Calculated properties

According to r²SCAN, GeSb (R-3m) has a net magnetic moment μ of 0.0 μB/atom.
According to r²SCAN, CmHf6TaO16 (P1) (remark: the magnetic order is undecided) has a maximum local moment m_max of 6.30 Bohr magnetons, a volume magnetization μ_0M of 0.28 T and an energy change from FM to the most stable non-FM ordering of -1 meV per magnetic atom.
According to HSE, zinc hafnium oxide (ZnHfO3) (R3c) has a ΔH_f of -2.7 eV atom⁻¹.
At the r²SCAN level, the (021) surface of strontium palladium oxide (SrPd3O6) (Cmmm) shows a surface energy γ of 0.8 J m-2.
At the r2SCAN+U+rVV10 level, Mo2Ni6O17Sb2 (R32) shows a V/N of 12 Å³ per atom.
According to r²SCAN, nickel copper silicide (Ni7CuSi4) (Pm) (slab: large) (remark: −0.39 eV and −0.69 eV on other faces) has a r2SCAN-calculated hydrogen adsorption energy ΔE_H of -0.63 eV.
At the r²SCAN level, ScTi3C3N (R3m) shows a ΔH_f of -1.2 eV atom⁻¹.
According to DD-r2SCANH with spin-orbit coupling, potassium bismuth oxide (KBiO3) (R-3) has a calculated energy band gap of 3.8 eV. Experimentally, KBiO3 (phase not stated) has a band gap of 2.04 eV.
At the HSE level, bismuth magnesium oxide (Bi2MgO4) (P4/ncc) (no spin) shows a calculated smallest direct band-gap energy E_g,dir of 3.67 eV and a crystallographic density D_x of 7.59 g/cm3.
According to r²SCAN, barium niobium vanadium oxide (Ba3Nb32VO56) (P1) has an energy relative to the most stable decomposition products of 8 meV/atom.
According to r²SCAN, aluminum molybdenum nitride (Al5Mo7N14) (Cm) has a ΔH_f of -0.9 eV atom⁻¹.
At the PBE0 level, Y7GeSi8O27N (P1) shows a V/N of 13 Å³ per atom.
According to a learned potential, on a structure that the potential relaxed and DFT didn't, the K-Au-Ga compound KAu3Ga4 (P4/mmm) has a volume after relaxation with a machine-learning interatomic potential instead of DFT of 20.60 Å³ per atom, a formation energy from a machine-learning potential on its own relaxed structure without DFT relaxation of -0.221 eV atom⁻¹ and a MLIP energy above competing phases (MLIP-relaxed structure, no DFT relaxation) of 43 meV/atom.
According to HSE, zinc gallium sulfide (Zn2Ga2S5) (P1) has a calculated smallest direct band-gap energy E_g,dir of 2.77 eV and a calculated band gap with SOC of 2.76 eV.
At the r2SCAN+rVV10 level, the (112) surface of TiNiAu (P4/nmm) (no spin) shows an E_vac − E_F of 3.8 eV.
At the r²SCAN level, magnesium titanium nitride (MgTi2N) (P-3m1) (remark: the magnetic order is undecided) shows a maximum local moment m_max of 0.18 Bohr magnetons, a volume magnetization μ_0M of 0.02 T, a magnitude of the spin polarisation of the Fermi-level density of states of 6 % and an energy change from FM to the most stable non-FM ordering of 2 meV per magnetic atom.
According to r2SCAN, against HSE06's band edges, interstitial Co in BeAl2SiN4 (Pc) has a defect donor level below the conduction band edge of 2.35 eV, a defect acceptor level above the valence band edge of 4.57 eV and a deepest defect level measured from the nearest band edge of 2.35 eV.
At the r²SCAN level, the (10-1) surface of calcium hafnium tantalum nitride (Ca4Hf3Ta2N10) (C2/m) shows a VBM depth below vacuum of 3.6 eV.
At the r2SCAN+rVV10, without spin-orbit coupling, averaged at 300 K, over all directions level, Na4MoO4Te (P-42m) shows an average hole effective mass of 1.36 m_0.
At the HSE level, silver gold tantalum telluride (AgAu2TaTe4) (P-42c) shows a calculated smallest direct band-gap energy E_g,dir of 1.91 eV and a calculated band gap with SOC of 1.56 eV.
According to r2SCAN+rVV10, La3RuSbSiO2Br (P4/nmm) has an area-averaged γ of the equilibrium crystal shape (ECS) of 0.58 J m-2, a largest {hkl} Wulff area fraction of 67 %, a particle flatness (Wulff model) of 4.33, an equilibrium crystal shape (ECS) elongation of 1, an equilibrium morphology sphericity of 0.67 and a formation energy at a particle size of 5 nm of -2.218 eV atom⁻¹.
At the r2SCAN+rVV10 level, cadmium zinc manganese telluride (CdZnMn2Te4) (P-42m) shows a crystallographic density D_x of 5.34 g/cm3, an energy relative to the most stable decomposition products of 20 meV/atom and a cohesion energy of 3.02 eV atom⁻¹.
At the r2SCAN+rVV10 level, the (11-20) surface of holmium erbium tungsten boride (HoErWB6) (P6mm) shows an E_vac − E_F of 3.7 eV.
According to r²SCAN, barium indium oxide (Ba3In2O6) (I4/mmm) has a crystallographic density D_x of 6.41 g/cm3, an energy relative to the most stable decomposition products of -16 meV/atom and a cohesion energy of 4.95 eV atom⁻¹.
According to r²SCAN, a neutral N vacancy in Mn4VN5 (P63/mmc) (N-rich) has a formation energy E_f of 0.7 eV.
According to r2SCAN+rVV10, GeMoO5 (P4/n) has a V/N of 12 Å³ per atom.
At the r²SCAN level, the (10-11) surface of Ge23N32Ti (R-3m) shows a surface energy γ of 1.9 J m-2.
According to r²SCAN, CeOSi (Cmcm) has a maximum local moment m_max of 0.48 Bohr magnetons, a volume magnetization μ_0M of 0.00 T, a magnitude of the spin polarisation of the Fermi-level density of states of 0.00 % and an energy change from FM to the most stable non-FM ordering of -9 meV per magnetic atom.
At the DD-RSH-CAM level, C3H10PO3N (P2_1) shows a calculated bandgap difference (lowest direct − fundamental, DD-RSH-CAM) of 0.07 eV.
According to r²SCAN, YbNiSn (Pnma) has a V/N of 20 Å³ per atom. In the lab, YbNiSn (Pnma) shows a volume of 19.56 Å³/atom (diffraction).
At the r²SCAN level, the (210) surface of rubidium protactinium oxide (RbPaO3) (Pm-3m) shows a surface energy γ of 1.1 J m-2.
According to r2SCAN+rVV10, Sc2BiSb (R-3m) has a ΔH_f of -1.0 eV atom⁻¹.